Mo4GaTe8 (F-43m), +2% biaxial strain in the (001) plane, other dimensions held | DFT-PBE (remark: doubtful: the average over energy may be far from the value at the Fermi level itself, and can even change the other way) | density of states N(E) averaged over approximately E_F ± 0.4 eV: 0.395 states/eV per atom | electron spin polarization in an energy window around E_F: -25.25 %
Cs (Im-3m), -1.5% biaxial strain in the (111) plane | SevenNet-l3i5 (machine-learned potential) (remark: doubtful: the result may have an error that comes from the set-up or the analysis) | atomic volume: 106.7 Å³/atom; vs experimental value: unstrained Cs (Im-3m): volume = 110.45 Å³/atom (5 K, diffraction)
huntite-type YGa3B4O12 (R32) | DFT-PBE | cell length a: 9.550 Å | c: 7.548 Å | density: 4.456 g cm⁻³ | nearest-neighbor distance averaged over all atoms: 1.519 Å
TaNbW5Mo (R3m), +0.8% biaxial strain in the (0001) plane | DFT-r2SCAN (remark: doubtful) | density of states N(E) averaged over approximately E_F ± 0.2 eV: 0.369 states/eV per atom
CrB-type tungsten monoboride, at 20 GPa | DFT-PBE | density of states N(E) averaged over approximately E_F ± 0.2 eV: 0.376 states/eV per atom | mean carrier speed at the Fermi energy: 7.068 10⁵ m/s
RuCo3NiSi10 (Imm2), +3% biaxial strain in the (001) plane, other dimensions held | SevenNet-l3i5 (machine-learned potential) (remark: doubtful: it relaxed to a cell whose proportions differ from the given one's by over 8%) | energy relative to the unstrained structure: 24.24 meV atom⁻¹ | mean in-plane stress σ_∥ (positive = tensile): 9.058 GPa
elpasolite Rb2KFeF6 | DFT-PBEsol | atomic volume: 17.3 Å³/atom; vs experimental value: volume = 17.44 Å³/atom (293 K, diffraction)
YLuF6 (P2/m) | DFT-PBE | conduction-band effective mass: 0.54 m_e
NbC (niobium carbide) (Fm-3m), on the lattice of VC | SevenNet-0 (machine-learned potential) | Hill shear modulus: 206.3 GPa | Hill-averaged Young's modulus: 556.6 GPa | C11: 1446 GPa | C12: 199.3 GPa | C44: 76.29 GPa | Voigt-Reuss-Hill Poisson ratio ν_VRH: 0.349; vs experimental value: unstrained NbC (B1, Fm-3m): shear modulus = 188 GPa (300 K); unstrained NbC (cubic, Fm-3m): Young's modulus = 500 GPa (300 to 700 K), Poisson's ratio = 0.22 (293 K)
LiCuIn2Te4 (I-4) | PBE0+D4 | calculated energy gap: 1.99 eV
Ca6PAs3 (R-3m) | PET-MAD-S 1.6 (machine-learned potential) | ΔH_f: -1.09 eV/atom
HfTi3N4 (P4/mmm) | LAK | calculated energy gap: 0.00 eV
L12 Fe3Pt (Pm-3m), -1% biaxial strain in the (001) plane | CHGNet 0.3.0 (machine-learned potential) (remark: without LO-TO splitting) | highest Γ-point phonon frequency: 122 1/cm
GeSb2Se4 (R3m) | rev-vdW-DF2 (remark: doubtful: the gap is so narrow that the bands may be inverted) | conduction-band effective mass: 0.18 m_e
NaCl-type tin arsenide, at 2 GPa | PBE+D3(BJ) | density of states N(E) averaged over approximately E_F ± 0.2 eV: 0.304 states/eV per atom | mean carrier speed at the Fermi energy: 15.28 10⁵ m/s
Co3Ag2Cu (P3m1) | MACE-MPA-0 (machine-learned potential) | Hill shear modulus: 47.97 GPa | Hill-averaged Young's modulus: 127.9 GPa | C11: 225.0 GPa | C12: 120.6 GPa | C13: 65.33 GPa | C33: 205.2 GPa
Ba2ZrSnO6 (P4/mmm) | HSE06@PBE | calculated minimum direct band gap: 4.359 eV; vs experimental value: BaZr0.5Sn0.5O3 (alloy, Pm-3m): band gap = 4.2 eV (UV-vis diffuse reflectance at room temperature)
Pb3Si5 (Amm2) | DFT-PBEsol | atomic volume: 26.5 Å³/atom
Be2YN2Cl (P-6m2), +0.8% biaxial strain in the (0001) plane | DFT-PBE | (0001) out-of-plane strain: -0.079 %
TaNb3C2N2 (R-3m) | DFT-PBE | cell length a: 3.149 Å | c: 30.81 Å | density: 9.634 g cm⁻³ | nearest-neighbor distance averaged over all atoms: 2.217 Å | smallest first-neighbour distance of nitrogen: 2.208 Å | longest N–neighbour distance in the first coordination sphere: 2.244 Å
B1 lead selenide | DFT (LDA) | atomic volume: 27.4 Å³/atom; vs experimental value: volume = 28.67 Å³/atom (298 K, diffraction)
La2O3 (lanthanum oxide) (P6/mmm), -1% biaxial strain in the (0001) plane | DFT (LDA) | direction-averaged optical dielectric constant: 3.736 | directionally averaged long-wavelength refractive index: 1.933; vs experimental value: unstrained La2O3 (P-3m1): electronic permittivity = 4 (refractive index squared); unstrained La2O3 (phase not stated): refractive index = 1.88 (at 525 nm, approximate, for 500-550 nm)
HfTaZrN3 (P3m1) | DFT-PBE | ΔH_f: -1.47 eV/atom
ZnHgSSe (Pmm2), -1.5% biaxial strain in the (001) plane | DFT-HSE06 | calculated energy gap: 1.05 eV
KLaZr2O6 (P4/mmm) | DFT-PBE (remark: doubtful) | conduction-band effective mass: 0.62 m_e
TaS2 (tantalum disulfide), isolated sheet, +1.6% biaxial strain in its plane | DFT (LDA) | electron work function: 6.13 eV
Li2FeP2S6 (P312), +0.5% biaxial strain in the (0001) plane | DFT-PBEsol | magnetic moment: 0.36 μB/atom
MgSnO2 (P4mm) | rVV10 | C11: 98.21 GPa | C12: 75.25 GPa | C13: 8.00 GPa | C33: 17.60 GPa | C44: -4.87 GPa
chalcopyrite copper gallium telluride | DFT-PBE | density: 5.693 g cm⁻³ | nearest-neighbor distance averaged over all atoms: 2.619 Å | cell length a: 6.102 Å | c: 12.18 Å | mean bond length between the Ga site and its 4 nearest neighbours: 2.683 Å; vs experimental value: density = 5.99 g/cm³ (chalcopyrite), a = 6.012 Å (chalcopyrite, 298 K)
LiInSn (P63/mmc) | DFT-r2SCAN (remark: doubtful) | density of states N(E) averaged over approximately E_F ± 0.2 eV: 0.315 states/eV per atom
In6P5As (Pmm2) | DFT-PBE | atomic volume: 26.9 Å³/atom
tetragonal SRO (I4/mcm), +2.4% uniaxial strain along [100], other dimensions held | AM05 | density of states N(E) averaged over approximately E_F ± 0.2 eV: 0.602 states/eV per atom | electron spin polarization in an energy window around E_F: -17.67 % | maximum local spin moment: 1.073 μB; vs experimental value: unstrained SrRuO3 (perovskite, Pnma): ordered moment = 1.4 μB (for Ru, neutron diffraction)